compound	space group	case	measured	theory	remark	highest zone-center phonon frequency [cm⁻¹]
As4CdGe2Mg	I-4, no. 82	under 1 GPa	-	HSE06	without LO-TO splitting	302
Cu2GeHgS2Te2	C2, no. 5	(010) biaxial strain, ε = +1%	-	PBEsol	without LO-TO splitting	325
AlCaGa2	Cmcm, no. 63	-	-	PBEsol	without LO-TO splitting	281
Cd4MgSeTe4	I-4m2, no. 119	-	-	PBEsol	without LO-TO splitting	272
AlNbO4 (aluminium niobate)	P21/c, no. 14	-	-	PBEsol	without LO-TO splitting	848
In5Al2As4P3	R3m	+6.75% shear strain between [1-100] and [0001]	-	HSE06	without LO-TO splitting	438
AgInZr2	P4/mmm, no. 123	-	-	PET-MAD-S 1.6 (machine-learned potential)	without LO-TO splitting	176
Rb3MoO3F3	R3	-	-	CHGNet 0.3.0+D3(BJ) (machine-learned potential)	without LO-TO splitting	888
Ag2Br6Ru	Fm-3m, no. 225	in the K2RuBr6 lattice	-	r2SCAN	doubtful: the run may have ended in a false, metastable or unconverged electronic or spin state; without LO-TO splitting	233
BaPbF6 (barium hexafluoroplumbate)	R-3m, no. 166	-	-	r2SCAN	without LO-TO splitting	531
PbSSeSn	Cm, no. 8	-	-	PBEsol	without LO-TO splitting	244
AlIn2MgSr	I-4m2, no. 119	-	-	PET-OMAD-S (machine-learned potential)	without LO-TO splitting	231
Te (tellurium)	P3121, no. 152	+1% axial strain along [0001] at fixed cross-section	unstrained Te (trigonal, P3121): highest zone-centre phonon = 140 cm⁻¹ (300 K, Raman scattering)	HSE06	without LO-TO splitting	156
cubic cadmium peroxide	Pa-3, no. 205	(110) biaxial strain, ε = -3.6%	-	PBEsol	without LO-TO splitting	877
GeIr2Zn	Fm-3m, no. 225	-	-	MACE-MPA-0 (machine-learned potential)	without LO-TO splitting	202
BCuGaKO4	I-4, no. 82	-	-	HSE06	without LO-TO splitting	877